DFT results

At the PET-OMat-S (machine-learned potential) level, a Ga dopant on a Si site (GaSi) (next to 6 Ti and 3 Zr) in zirconium titanium silicide (ZrTiSi) (P31m) (1 in 9) shows a substitution energy of 1.2 eV.
At the rev-vdW-DF2 level, a Cd dopant on an Ag site (CdAg) in AgCl (silver(I) chloride) (P4_2/mnm) (1 in 16) (remark: doubtful: it includes the strain energy of another functional's geometry) shows a substitution energy of 0.0 eV.
At the optB88-vdW level, a (010) slab of TaO2 (tantalum dioxide) (P2_1/c) (4.8 Å film) shows a calculated band gap of 0.6 eV. Measurements on TaO2 (P42/mnm) find a band gap of 0.3 eV (film, spectroscopic ellipsometry).
According to DFT (LDA), a P dopant on an As site (PAs) in copper tin arsenide (Cu5SnAs) (P4/mmm) (1 in 4) has a density of states within about 0.4 eV of the Fermi level of 0.268 states/eV per atom.
At the DFT-r2SCAN level, a neutral Zn vacancy (site 3 of 3) in CaZn11 (I41/amd) (24-atom cell) shows a density of states within about 0.4 eV of the Fermi level of 0.228 states/eV per atom.
At the DFT-r2SCAN level, intermetallic TiNb2V (F-43m) (remark: doubtful: a missing or small moment may come from starting with too little spin, or none) shows a volume of 17 Å³/atom.
According to DFT-HSE06, a two-dimensional (2D) nanosheet of cadmium tin oxide (CdSn7O8) (Pmm2) (1 layer) has a calculated band gap of 2.3 eV.
At the DFT-r2SCAN level, a neutral vacant O site (VO) (next to 1 Ta and 1 Ti) in strontium tantalum titanium oxide (Sr3Ta2TiO9) (P-3m1) (30-atom cell) shows a density of states within about 0.4 eV of the Fermi level of 0.306 states/eV per atom.
At the DFT-r2SCAN level, a vanadium dopant on an In site in rock salt indium(III) nitride (1 in 16) (remark: doubtful: the run may have ended in a false, metastable or unconverged electronic or spin state) shows a calculated widest gap near the Fermi level of 0.604 eV and a calculated gap between filled and empty levels of 0.000 eV. In the lab, undoped InN (P63mc) shows a band gap of 0.7 eV (approximate).
At the MACE-MPA-0 (machine-learned potential) level, a Zn dopant on an Al site (ZnAl) in pseudobrookite-type aluminium titanate (1 in 12) shows a substitution energy of 5.3 eV.
At the r²SCAN+rVV10 level, a neutral Rb vacancy in RbK2Cu3As2 (R-3m) (32-atom cell, from the pure elements) shows a formation energy of 2.1 eV.
At the r²SCAN+D3(BJ)-ATM level, the (001) surface of Mg2GeO4 (Fddd) (5.4 Å film) shows an ionization potential of 6.9 eV.
According to optPBE-vdW, a (001) slab of intermetallic Pd7Cu4In (P-1) (6.6 Å film) (remark: doubtful) has a density of states within about 0.2 eV of the Fermi level of 0.706 states/eV per atom.
At the DFT-r2SCAN level, a (010) film of ScBiS2 (about 7 Å thick ({11-20} on the underlying hexagonal axes), with Lu for the outermost Sc) shows an electron affinity of 3.6 eV.
At the DFT-r2SCAN level, a two-dimensional (2D) nanosheet of ScSb3Se4Te2 (Cm) (1 layer) (remark: doubtful) shows an ionization potential of 5.8 eV.
According to r²SCAN+D3(BJ)-ATM, a (11-20) slab of zinc indium oxide (Zn2In2O5) (R3m) (5.2 Å film) has a surface energy of 1.2 J/m2.
At the rMS-RPBEl level, Hf2Si (dihafnium silicide) (I4/mcm) shows a density of states within about 0.4 eV of the Fermi level of 0.451 states/eV per atom.
According to DFT-r2SCAN, a (100) slab of mercury zinc selenide (Hg3ZnSe4) (I-42m) (6.0 Å film) has a surface energy of 0.5 J/m2.
At the DFT-r2SCAN level, the (010) surface of CdZn4Se3Te2 (Imm2) (8.4 Å film) shows an ionization potential of 5.3 eV.
According to DFT-r2SCAN, a vanadium dopant on a Cr site in intermetallic MoCr2 (Fd-3m) (1 in 16) has a density of states within about 0.4 eV of the Fermi level of 1.223 states/eV per atom.
At the DFT-HSE06 level, a (010) slab of strontium bismuth bromide (Sr4BiBr5) (C2/m) (9.2 Å film) shows a calculated smallest direct gap of 1.479 eV.
According to DFT-HSE06, titanium cobalt iridium arsenide (Ti4CoIr3As4) (P-43m) has a calculated band gap of 1.9 eV.
According to DFT-HSE06, a neutral vacant Mo site (VMo) (site 2 of 2) in intermetallic TiTaMo4 (Cmmm) (36-atom cell, from the pure elements) (remark: doubtful: it includes the strain energy of another functional's geometry) has a formation energy of 4.2 eV.
According to DFT-PBEsol, a (110) slab of intermetallic VPd (Pnma) (7.9 Å film) has a work function of 4.4 eV.